Ta3Co3Ge2Si (space group P-6) by r²SCAN -> calculated bandgap energy 0.00 eV
lithium hydrosulfide (LiHS) (space group Ama2), +6.75% shear strain between [001] and [010] by r²SCAN -> calculated bandgap energy 3.96 eV
K2Ag2SeTe (space group P4mm), +2.4% uniaxial strain along [001], other dimensions held by LDA -> calculated bandgap energy 0.30 eV
LiCa₃MgB₃N₆ (space group R-3m), +3.6% biaxial strain in the (0001) plane by r2SCAN+D3(BJ)-ATM -> calculated bandgap energy 2.48 eV
tin carbide (SnC) (space group P6₃mc), +4.5% shear strain between [1-100] and [11-20] by HSE06@PBE -> calculated bandgap energy 1.44 eV
TiLaO₃ (space group R-3) by GGA-PBEsol -> calculated bandgap energy 0.00 eV [lab value: TiLaO3 (perovskite): band gap = 0.2 eV (Mott insulator)]
alpha-cristobalite SiO2 (space group P41212) by HSEsol -> calculated bandgap energy 7.36 eV [lab value: SiO2 (amorphous): band gap = 8.9 eV (approximate)]
aluminum hydride (AlH₃) (space group R-3c) by GGA-PBEsol -> calculated bandgap energy 2.40 eV [lab value: optical gap = 3.72 eV (powder, UV-vis diffuse reflectance absorption edge)]
ordered Sn₀.₀₆₂₅Si₀.₂₅Ge₀.₆₈₇₅ (space group Pm), +2% biaxial strain in the (010) plane, other dimensions held by HSE -> calculated bandgap energy 0.50 eV
GeSi₂N₄ (space group I-42d) by r2SCAN0 -> calculated bandgap energy 5.62 eV
ordered Ge₀.₅Si₀.₅O₂ (space group P2₁/c), +1% uniaxial strain along [100] by HSE06@PBE -> calculated bandgap energy 4.66 eV
ordered Hf₀.₅Zr₀.₅Se₂ (space group I-4m2) by HSE06@PBE -> calculated bandgap energy 0.93 eV
Nb₄VN₅ (space group P-6m2), +1% biaxial strain in the (0001) plane by GGA-PBE -> calculated bandgap energy 0.00 eV
Na₄Mg₂SeS₃ (space group Fmm2), +4.5% uniaxial strain along [010] by PBE0@PBE -> calculated bandgap energy 4.16 eV
WCl6 (space group Im-3m), +0.5% biaxial strain in the (001) plane by rev-vdW-DF2 -> calculated bandgap energy 1.79 eV
InAuO (space group Cmme), at 1.5 GPa by GGA-PBE -> calculated bandgap energy 0.00 eV
FeCoPtNi (space group Pmmm), +1% uniaxial strain along [010] by GGA-PBE -> calculated bandgap energy 0.00 eV
CaCdSn₂ (space group P4/mmm), -1.2% biaxial strain in the (001) plane by RPBE -> calculated bandgap energy 0.00 eV
Pb₂CGe (space group Cm), -3% biaxial strain in the (100) plane by GGA-PBEsol -> calculated bandgap energy 0.00 eV
In2GaAlAs4 (space group Pm) by HSE -> calculated bandgap energy 0.66 eV
HfWO₅ (space group C2), +2.4% biaxial strain in the (100) plane by HSE06@PBE -> calculated bandgap energy 4.12 eV
CdZn₅O₆ (space group P3m1) by LDA (remark: doubtful: the gap is so narrow that the bands may be crossed or inverted) -> calculated bandgap energy 0.14 eV
portlandite (CaH₂O₂) by r2SCAN+D4 -> calculated bandgap energy 4.93 eV
Sr₂BiTaO₆ (space group I4/m) by HSEsol -> calculated bandgap energy 3.73 eV
silver iodide (AgI) (space group F-43m), +3% biaxial strain in the (001) plane, other dimensions held by GW (G0W0@PBE) -> calculated bandgap energy 2.36 eV [lab value: unstrained AgI (zincblende, F-43m): band gap = 2.8 eV]
PtZrSSe3, sheet, -0.75% biaxial strain in its plane by HSE06@PBE -> calculated bandgap energy 1.16 eV
ordered AlP₀.₅Sb₀.₅ (space group P3m1), -3% uniaxial strain along [11-20], other dimensions held by SCAN -> calculated bandgap energy 0.51 eV
ordered CsCl₀.₅Br₀.₅ (space group P4mm), -1.5% biaxial strain in the (001) plane by PBE0@PBE -> calculated bandgap energy 6.37 eV
Hf2VTiSi4 (space group Pm) by GGA-PBEsol -> calculated bandgap energy 0.00 eV
ordered GaP₀.₈₇₅As₀.₁₂₅ (space group Cm), on the lattice of In8P7As by HSE -> calculated bandgap energy 0.59 eV
ordered CsI₀.₅Br₀.₅ (space group P4/mmm) by PBE+D3 -> calculated bandgap energy 3.48 eV
B2 ScRu (space group Pm-3m), at 4 GPa by GGA-PBEsol -> calculated bandgap energy 0.00 eV